1. InGa2As2Sb (space group Imm2): PET-OMat-S (machine-learned potential) volume 28 Å³ per atom
2. orthorhombic Ca2SrTi3O9 (space group Amm2, no. 38): rigid-ion Morse (force field) (remark: doubtful) volume 12 Å³ per atom
3. monoclinic arsenic telluride (space group C2/m, no. 12), +0.8% [100] uniaxial strain: PBEsol+D3 volume 28 Å³ per atom [experiment: unstrained As2Te3 (C2/m): volume = 28.45 Å³/atom (diffraction)]
4. trigonal Cd3MgSe3Te (space group P3m1, no. 156): DFT-PBEsol volume 29 Å³ per atom
5. trigonal ordered VSe0.5Te1.5 (space group P3m1, no. 156): rev-vdW-DF2 volume 24 Å³ per atom
6. ilmenite NaSbO3 (space group R-3), +2.4% biaxial strain in the (0001) plane: DFT-PBE volume 14 Å³ per atom [experiment: unstrained NaSbO3 (R-3): volume = 12.92 Å³/atom (diffraction)]
7. hexagonal Hf7V (space group P-6m2, no. 187): PET-OMAD-S (machine-learned potential) volume 21 Å³ per atom
8. cubic rubidium hexafluoromanganate(IV), (111)-plane biaxial strain: -1.6%: DFT-PBEsol volume 17 Å³ per atom [experiment: unstrained Rb2MnF6 (Fm-3m): volume = 16.64 Å³/atom (diffraction)]
9. orthorhombic HgInGaSe4 (space group Aem2, no. 39): PET-OMat-S (machine-learned potential) volume 29 Å³ per atom
10. orthorhombic MnCoSi (space group Pnma, no. 62): MACE-MPA-0 (machine-learned potential) volume 12 Å³ per atom [experiment: volume = 12.27 Å³/atom (diffraction)]
11. orthorhombic calcium orthogermanate (space group Pbam, no. 55): DFT-r2SCAN volume 12 Å³ per atom [experiment: Ca2GeO4 (Pnma): volume = 14.46 Å³/atom (295 K, diffraction)]
12. orthorhombic AgCuO (space group Cmme, no. 67), at a pressure of 10 GPa: PBE+D3(BJ) (remark: doubtful: it relaxed to a cell whose proportions differ from the given one's by over 8%) volume 12 Å³ per atom
13. tetragonal NaLaVO4 (space group I4mm, no. 107), spin-paired calculation: DFT-PBE volume 13 Å³ per atom
14. rhombohedral ZnCdSSe (space group R3m, no. 160): PET-MAD-S 1.6+D3(BJ) (machine-learned potential) volume 24 Å³ per atom
15. monoclinic Rb2GeSe3 (space group C2/m, no. 12): DFT-PBEsol volume 34 Å³ per atom [experiment: volume = 33.99 Å³/atom (diffraction)]
16. rhombohedral BaSrLaRuO6 (space group R3, no. 146), (0001)-plane biaxial strain: -1.5%: SevenNet-l3i5+D3(BJ) (machine-learned potential) volume 15 Å³ per atom
17. kyanite (Al2SiO5) (space group P-1, no. 2): DFT-r2SCAN volume 9 Å³ per atom [experiment: volume = 9.17 Å³/atom (diffraction)]
18. tetragonal ordered GaAs0.5Sb0.5 (space group P-4m2, no. 115): PET-OMat-S (machine-learned potential) volume 27 Å³ per atom
19. CdHgSe2 (space group P3m1), -4.5% biaxial strain in the (11-20) plane: PBE+D3 volume 28 Å³ per atom
20. orthorhombic La3Co2Ni11Si2 (space group Cmmm, no. 65): DFT-PBE volume 14 Å³ per atom
21. tetragonal MnCo7 (space group P4/mmm, no. 123), +1.5% [100] uniaxial strain: MEAM (force field) volume 11 Å³ per atom
22. rhombohedral YGa3O6 (space group R3, no. 146), (0001)-plane biaxial strain: -1%: GFN1-xTB (tight binding) volume 10 Å³ per atom
23. HfTiSe4 (space group P-4m2): DFT-r2SCAN volume 23 Å³ per atom
24. KBiO2 (space group R-3m), at 2.5 GPa: DFT-PBEsol volume 17 Å³ per atom [experiment: KBiO2 (C2/c) at ambient pressure: volume = 18.92 Å³/atom (diffraction)]